Simulation summary

Zn2(NH2)F3 in C2; r²SCAN; net magnetic moment: 0.0 μB per atom
hexagonal RbFeSe2O6 in P63mc; a learned potential, which relaxed it where DFT didn't; volume, as a learned potential alone relaxes it: 16.88 Å³ per atom; formation energy, as a learned potential alone relaxes it: -1.374 eV per atom; energy above rivals, as a learned potential alone relaxes it: 31 meV per atom
cubic Cs2InAsCl6 in Fm-3m, gap: own, wavelength: 589, thickness: 500; r2SCAN+rVV10 with independent particles and r2SCAN+rVV10's gap; electronic permittivity by independent particles: 9.38
trigonal KAu3S2 in P-3m1; HSE06; calculated band gap: 2.8 eV
orthorhombic Cs2SrCaTh2Cl14 in Cmcm; r2SCAN+rVV10; volume: 29 Å³ per atom
cubic YNi4Mn3O12 in Im-3; r²SCAN; density: 5.98 g/cm³; energy above competing phases: 141 meV/atom; cohesive energy: 5.13 eV/atom; states at Fermi level: 0.11 per eV per atom
monoclinic MnSnO4 in P2/c; a Pourbaix diagram (r2SCAN+rVV10, with tabulated energies of ions and oxides); largest share of its atoms other than O and H that dissolve or leave as gas at pH 0 from 1.23 to 1.8 V: 50 %; volume of the solids with oxygen that it turns into where it is least stable at pH 0 from 1.23 to 1.8 V, over its own: 0.6; largest driving force to decompose in water at pH 0 from 1.23 to 1.8 V: 0.16 eV per atom
alpha-cesium chromium trichloride in P63/mmc; PBE; formation energy: -1.4 eV per atom
trigonal CaBe2P2 in P-3m1; HSE06; calculated least direct gap: 2.18 eV
GeO2 in P-3m1; r²SCAN; density: 5.06 g/cm³; cohesive energy: 4.83 eV/atom [experiment: GeO2 (rutile, P42/mnm): cohesive energy 340.9 kcal/mol; GeO2 (tetragonal, P42/mnm): density 6.239 g/cm³ (298 K)]
tetragonal MgZrCu2 in P4/mmm, spin polarization neglected; r²SCAN; volume: 16 Å³ per atom
triclinic As4TeSe5 in P-1; HSE06; calculated band gap: 1.9 eV [experiment: As2Se2.5Te0.5 (alloy, amorphous): optical gap 1.13 eV (298 K, photon energy where absorption coefficient is about 8 cm-1, optical transmission)]
fergusonite lutetium niobate; r²SCAN; volume: 12 Å³ per atom
cubic CsKPd2F6 in Fm-3m; r²SCAN; density: 5.14 g/cm³; cohesive energy: 3.63 eV/atom
tetragonal NaLuCr2O8 in I-4m2; r²SCAN; calculated band gap: 2.4 eV
tetragonal thallium niobate (TlNbO3) in I41md; r²SCAN; volume: 15 Å³ per atom